Simulation summary

## YPd4Cu2Ga [#166]
HSE06 hybrid DFT results
remark: doubtful: it includes the strain energy of another functional's geometry
formation energy: -0.7 eV per atom

## GeSe [#186]
DFT-LDA results
calculated smallest direct gap: 0.719 eV
lab value: GeSe (Pnma): smallest direct gap 1.15 eV (single crystal, room-temperature absorption)

## W2MoSe4Te2 [#156], +1.5% biaxial strain parallel to (0001)
SCAN results
calculated band gap: 0.7 eV

## MnAg5 [Cmmm]
DFT (PBEsol) results
calculated band gap: 0.0 eV

## AlInN2 [P21/m]
r2SCAN+D3(BJ) results
density of states within about 0.2 eV of the Fermi level: 0.188 states/eV per atom

## FeSe4 [#12]
SCAN results
remark: doubtful: it includes the strain energy of another functional's geometry
formation energy: -0.1 eV per atom

## Co2PdFe4 [I4mm], +1.6% biaxial strain in the (110) plane
r2SCAN meta-GGA results
lattice constant a: 2.850 Å
lattice constant c: 21.21 Å
density: 8.636 g/cm³
mean distance to the nearest neighbour: 2.458 Å
shortest distance from Fe to its first shell of neighbours: 2.402 Å
longest distance from Fe to its first shell of neighbours: 2.967 Å

## Fe3Co4Si [#139]
r2SCAN meta-GGA results
formation energy: -0.3 eV per atom